DFT results

PBEsol predicts that ZrNbW2N4 [Pmm2, orthorhombic] has a cell parameter a of 2.943 Å, a cell parameter along the b axis of 5.572 Å and a unit-cell edge length c of 5.099 Å.
PBE gives cadmium metastannate (CdSnO3) [C2/m, monoclinic] a shortest nearest-neighbor distance of 2.023 Å.
When ZnTe (P63mc) is measured, the band gap is 2.3 eV (nanostructure, micro-photoluminescence of single nanowires at room temperature). PW91 predicts that wurtzite zinc telluride(10-10) surface (3.8 Å film) has a calculated bandgap energy of 2.08 eV.
When undoped InGaO3 (β-Ga2O3 type, C2/m) is measured, the band gap is 3.3 eV (approximate). PBEsol gives the neutral Ga vacancy (VGa) in InGaO3 II (30-atom cell) a calculated largest E_g near the Fermi energy of 1.425 eV and a calculated HOMO-LUMO gap of 0.000 eV.
r²SCAN predicts that CoNiAl2(110) surface [P4/mmm, tetragonal] (6.0 Å film) has an average nearest-neighbor distance of 2.422 Å, a slab thickness between the outermost nuclei of 4.186 Å and a shortest nearest-neighbor distance of 2.381 Å.
revPBE gives a (100) film of sodium iron arsenide (NaFeAs) (about 8 Å thick (on the ordered crystal's own axes), with Sn for the outermost As) a work function Φ of 3.39 eV.
r2SCAN+D3(BJ) predicts that a sheet of InGa3Se4 [Cm, monoclinic] (1 layer) has an average nearest-neighbor distance of 2.475 Å, a thickness d from the bottommost to the topmost atom of 5.045 Å, a cell parameter a of 3.812 Å and a cell parameter along the b axis of 6.617 Å.
In the lab, SnO2 (rutile, P42/mnm) shows an ionisation energy of 8.5 eV. WC gives rutile tin(IV) oxide(001) surface [P4_2/mnm, tetragonal] (4.8 Å film) an ionization potential (IP) of 6.15 eV.
PBEsol predicts that a sheet of MoW3S8 [R3m, rhombohedral] (2 layers) has an electron effective mass m* of 0.36 m_0.
Experiment gives bulk AlSb (F-43m) a smallest direct gap of 2.2 eV (Gamma-point gap). HSE06@PBE gives wurtzite aluminium antimonide(11-20) surface (4.4 Å film) a calculated direct band gap of 2.202 eV.
HSE06@PBE predicts that the (010) surface of RbAlO2 [Pna21] (11.9 Å film) has a calculated direct band gap of 4.389 eV.
Measurements on RuTe2 (Pnnm) find a = 5.292, b = 6.404, c = 4.012 Å (on the paper's own axes). Measurements on RuTe2 (pyrite, Pa-3) find a density of 9.066 g/cm³. PBEsol gives marcasite-type ruthenium ditelluride a cell parameter a of 5.266 Å, a cell parameter along the b axis of 6.382 Å, a unit-cell edge length c of 4.016 Å, a crystallographic density D_x of 8.766 g cm⁻³, an average nearest-neighbor distance of 2.611 Å and a shortest nearest-neighbor distance of 2.611 Å.
PBE gives alpha-zinc diphosphide(001) surface [P4_32_12, tetragonal] (13.8 Å film) an EA of 3.49 eV.
PBEsol gives As substituting for Ge (AsGe) (next to 4 Si) in SnSi4Ge5 [Cm, monoclinic] (1 in 15) (remark: doubtful) a cell parameter along the b axis of 20.04 Å.
PBE gives the (10-11) surface of rhombohedral Bi [R-3m] (7.4 Å film) an electronic DOS in a window of about ±0.2 eV centered on the Fermi energy of 0.198 states/eV per atom.
PBEsol gives As substituting for Si (AsSi) (site 4 of 5) in Si5C3 [Pm, monoclinic] (1 in 20) a substitutional energy of 0.72 eV.
LDA gives Sc2AlN3(10-10) surface [P-3m1, trigonal] (10.8 Å film) an EA of 3.17 eV.
rev-vdW-DF2 gives Ag substituting for Zn (AgZn) in NiZnSn2 [P-3m1, trigonal] (under -2% of biaxial strain in the (0001) plane, 11.1% Ag) an electronic DOS in a window of about ±0.4 eV centered on the Fermi energy of 0.393 states/eV per atom.
PBEsol gives TiMoC [P3m1, trigonal] a cell parameter a of 2.988 Å, a unit-cell edge length c of 4.777 Å, a crystallographic density D_x of 7.008 g cm⁻³, an average nearest-neighbor distance of 2.101 Å and a shortest nearest-neighbor distance of 2.097 Å.
MACE-MPA-0 (machine-learned potential) predicts that zinc-blende ZnO(110) surface (6.4 Å film) has a surface energy σ of 0.93 J/m^2.
PBEsol gives Sc2GeSiO7 [Cm, monoclinic] a volume of 11.9 Å3/atom.
PBEsol gives the neutral O vacancy (VO) (3-fold site) in HfZr2TiO8 [I-4, tetragonal] (24-atom cell) an average outward displacement of the defect's nearest neighbors of -0.025 Å and a largest displacement of a host atom of 0.231 Å.
PBEsol predicts that the neutral Te vacancy (VTe) in rock-salt lead monotelluride (32-atom cell) has an average outward displacement of the defect's nearest neighbors of -0.114 Å and a largest displacement of a host atom of 0.518 Å.
As measured, CrCl3 (P3212) has a volume of 22.60 Å³/atom (diffraction). r2SCAN+rVV10 predicts that rhombohedral chromic chloride has a volume of 22.1 Å3/atom.
When BaZn2P2 (I4/mmm) is measured, the ionisation energy is 4.9 eV (powder, photoelectron yield spectroscopy). PBEsol predicts that ThCr2Si2-type BaZn2P2(101) surface (11.4 Å film) has an ionization potential (IP) of 4.60 eV.
PBE+D3 predicts that the (11-20) surface of 6R-CaSi2 [R-3m] (5.8 Å film) (remark: doubtful: it includes the strain energy of another functional's geometry) has a surface energy σ of 1.00 J/m^2.
PBE gives MgHgSeTe [R3m, rhombohedral] a calculated direct band gap of 0.217 eV.
PBE predicts that Pb3Sn2S4Se(11-20) surface [R3m, rhombohedral] (6.4 Å film) has a surface energy σ of 0.37 J/m^2.
Experiment gives KO3Br (R3m) a formation enthalpy of -360.2 kJ/mol (298 K). PBEsol predicts that KO3Br [R3m, rhombohedral] has an enthalpy of formation of -0.74 eV per atom.
HSEsol gives Na4CrSO8 [Amm2, orthorhombic] a calculated bandgap energy of 4.21 eV.
In experiments on Cd0.25Zn0.75S (alloy, P63mc), the band gap is 3.2 eV (film, optical absorption). r2SCAN+D3(BJ) predicts that In substituting for Cd (InCd) in CdZn3S4 [P3m1, trigonal] (1 in 4) (remark: doubtful: the moment doesn't fit the electron count, so bands are partly filled on this k-mesh) has a calculated largest E_g near the Fermi energy of 1.598 eV and a calculated HOMO-LUMO gap of 0.000 eV.
LDA predicts that ScGa3O6 [R3] has an electron effective mass m* of 0.33 m_0.